Computed values

When half-Heusler BiLaPd is calculated with B3LYP, the elastic constant C33 is 114 GPa, the elastic constant C44 is 28.8 GPa and the elastic constant C66 is 28.8 GPa.
As measured, ZrC (Fm-3m) has a C44 of 159.3 GPa (cubic, single crystal, 298 K). We ran optB86b-vdW on B1 zirconium carbide and found that its elastic constant C33 is 486 GPa, its elastic constant C44 is 153 GPa and its elastic constant C66 is 153 GPa.
When KAl3(SO4)2(OH)6 (R-3m) is calculated with B3LYP, the elastic constant C33 is 55.3 GPa, the elastic constant C44 is 33.5 GPa and the elastic constant C66 is 63.9 GPa.
As measured, CaWO4 (I41/a) has a C33 of 127 GPa (tetragonal, single crystal, 298 K), a C44 of 33.5 GPa (tetragonal, single crystal, 298 K) and a C66 of 44.9 GPa (single crystal, 293 K). We ran rev-vdW-DF2 on CaWO4 (I41/a) and found that its elastic constant C33 is 128 GPa, its elastic constant C44 is 32.1 GPa and its elastic constant C66 is 38.8 GPa.
In experiments on TiSe2 (P-3m1), the C33 is 39 GPa, the C44 is 14.3 GPa (trigonal, single crystal, inelastic neutron scattering) and the C66 is 39 GPa (trigonal, single crystal, inelastic neutron scattering). When 1T-titanium diselenide is calculated with optB86b-vdW, the elastic constant C33 is 42.8 GPa, the elastic constant C44 is 16.7 GPa and the elastic constant C66 is 43.7 GPa.
We ran DFT-PBE on CuSiO3·H2O (R-3) and found that its elastic constant C33 is 155 GPa, its elastic constant C44 is 38.4 GPa and its elastic constant C66 is 38.0 GPa.
We ran DFT (LDA) on niobium triselenide (#11) and found that its elastic constant C33 is 115 GPa, its elastic constant C44 is 35.8 GPa and its elastic constant C66 is 17.6 GPa.
In the lab, LiI (Fm-3m) shows a C44 of 13.5 GPa (rock salt, single crystal). When rock-salt lithium iodide is calculated with MS2, the elastic constant C33 is 37.8 GPa, the elastic constant C44 is 16.9 GPa and the elastic constant C66 is 16.9 GPa.
Experimentally, TmZn (Pm-3m) has a C44 of 52.2 GPa (300 K). When TmZn (#221) is calculated with DFT-PBE, the elastic constant C33 is 96.3 GPa, the elastic constant C44 is 47.7 GPa and the elastic constant C66 is 47.7 GPa.
When Ba4O10Ru3 (#64) is calculated with PBE0, the elastic constant C33 is 159 GPa, the elastic constant C44 is 53.7 GPa and the elastic constant C66 is 45.9 GPa.
Measurements on GeV3 (Pm-3n) find a C44 of 70.3 GPa (300 K). We ran BLYP on A15 GeV3 and found that its elastic constant C33 is 206 GPa, its elastic constant C44 is 31.9 GPa and its elastic constant C66 is 31.9 GPa.
Experimentally, NaBrO3 (P213) has a C44 of 15 GPa (cubic, single crystal, 298 K). When sodium bromate (#198) is calculated with DFT (LDA), the elastic constant C33 is 77.7 GPa, the elastic constant C44 is 20.4 GPa and the elastic constant C66 is 20.4 GPa.
We ran BEEF-vdW on calcite-type zinc carbonate and found that its elastic constant C33 is 134 GPa, its elastic constant C44 is 33.0 GPa and its elastic constant C66 is 57.6 GPa.
We ran hybrid DFT (HSE06) on cobalt monophosphide (#62) and found that its elastic constant C33 is 352 GPa, its elastic constant C44 is 108 GPa and its elastic constant C66 is 122 GPa.
We ran HSE06+D3 on hexagonal lanthanum oxide (#164) and found that its elastic constant C33 is 139 GPa, its elastic constant C44 is 73.4 GPa and its elastic constant C66 is 47.1 GPa.
We ran OFR2 on cubic hafnium(IV) nitride (#220) and found that its elastic constant C33 is 455 GPa, its elastic constant C44 is 133 GPa and its elastic constant C66 is 133 GPa.